formula; symmetry; theory; average volume per atom [A^3/atom]; expt.
Sc₃RuGa₃Sn₂; P6̄2m, hexagonal; r2SCAN meta-GGA; 19.6; -
FrHgF₅; Imma, orthorhombic; r2SCAN meta-GGA; 21.4; -
MnPtF₆; R3̄, rhombohedral; r2SCAN+U; 13.2; volume = 13.30 Å³/atom (diffraction)
I-type YbIr₂Si₂; -; r2SCAN meta-GGA; 16.3; -
Mn₂Ni₃Zn; P4/mmm, tetragonal; r2SCAN meta-GGA; 12.1; -
Ag₄Au₄Sn; I4/mmm, tetragonal; r2SCAN meta-GGA; 18.0; -
Na₂NiHfO₄; P2/m, monoclinic; r2SCAN+U; 11.3; -
BaFe₂C₂; I4/mmm, tetragonal; r2SCAN meta-GGA; 14.2; -
Ca3AgBi3; C2/m; r2SCAN+rVV10; 29.6; -
Sr₂CaSbO₆; C2/m, monoclinic; r2SCAN meta-GGA; 14.4; -
Nb₅Ru; Cmmm, orthorhombic; r2SCAN meta-GGA; 17.1; -
Sr₅MnFe₄O₁₀; Cmmm, orthorhombic; r2SCAN+U; 13.9; -